Calculated properties

Calculations on rhombohedral ordered In₀.₅Al₀.₅Se [R3̄m] with DFT-PBEsol yield a bulk modulus of 53 GPa. With DFT (LDA), we obtain for MoPt2 [P6/mmm] (remark: doubtful: it includes the strain energy of another functional's geometry) a formation energy of -0.2 eV atom⁻¹. Calculations on triclinic C₂₆H₂₆S₂ [P1̄] (under an applied pressure of 4 GPa) with mTASK (remark: doubtful) yield a mh* (harmonic average over directions) of 1.178 m_e. Calculations on orthorhombic BeMg₂SeTe₂ [Imm2] (under biaxial strain of +1.2% in the (010) plane) with DFT-HSE06 yield an a of 4.216 Å, a unit cell dimension b of 12.79 Å, a lattice constant c of 6.128 Å, a volumetric mass density of 3.936 g/cm^3, an avg. NN distance rNN of 2.480 Å and a shortest Te–neighbor distance in the first coordination shell of 2.440 Å. With DFT-PBEsol, we obtain for L12 PtNi3 [Pm-3m] (-1.5% uniaxial strain along [110]) a density of electronic states g(E) within roughly 0.2 eV on either side of the Fermi level of 1.571 states/eV per atom, a mean Fermi velocity ⟨vF⟩ of 2.623 10⁵ m/s, an electron spin polarization in an energy window around EF of -64.72 %, a largest on-site spin moment of 0.747 Bohr magnetons, a strain energy Es of 2.780 meV atom⁻¹ and a uniaxial stress σ (positive in tension) of -4.862 GPa. With DFT (LDA), we obtain for NaCl-type mercury(II) selenide (under an applied pressure of 3 GPa) a density of electronic states g(E) within roughly 0.2 eV on either side of the Fermi level of 0.520 states/eV per atom and a mean Fermi velocity ⟨vF⟩ of 7.063 10⁵ m/s. With PBEsol+DMFT, we obtain for Ba2Re2Rh2As3P [C2] (at 4.5 GPa) a calculated energy band gap of 0.0 eV. Calculations on ilmenite-type zinc tin trioxide (uniaxial strain ε = -2% along [0001]) with DFT-r2SCAN yield a calculated lowest direct bandgap of 2.239 eV. In experiments on unstrained ZnSnO3 (R-3), the band gap is 3.7 eV (powder, optical absorption). With BLYP, we obtain for Hf4BC3 [Pm-3m] (+0.8% uniaxial strain along [111]) a density of electronic states g(E) within roughly 0.2 eV on either side of the Fermi level of 0.279 states/eV per atom, a strain energy Es of 0.904 meV atom⁻¹ and a uniaxial stress σ (positive in tension) of 2.715 GPa. Calculations on orthorhombic Ag₅PO₄F₂ [Amm2] (uniaxial strain ε = +3% along [100]) with DFT-r2SCAN yield a cell volume per atom of 14 A^3/atom. With DFT-PBEsol, we obtain for ZrPd2Si3 [I4/mmm] a density of electronic states g(E) within roughly 0.4 eV on either side of the Fermi level of 0.347 states/eV per atom. Calculations on PbAg2GeO4 [I222] with TPSS yield a mh* (harmonic average over directions) of 0.888 m_e and a median photon energy hν for optical transitions of 4.798 eV. Calculations on orthorhombic ordered Ru₂Si₀.₅Ge₀.₅ [Pmn2₁] with DFT-r2SCAN yield a density of electronic states g(E) within roughly 0.4 eV on either side of the Fermi level of 0.784 states/eV per atom. With HSE12, we obtain for tetragonal Ta₆VCrMn₈ [I4/mmm] a calculated energy band gap of 0.0 eV. With MS2, we obtain for rhombohedral InGaCdO₄ [R3m] an electron effective mass m* of 0.16 m_e. With TM, we obtain for tetragonal Fe₂InSi [P4/mmm] (ferromagnetic) a calculated energy band gap of 0.0 eV.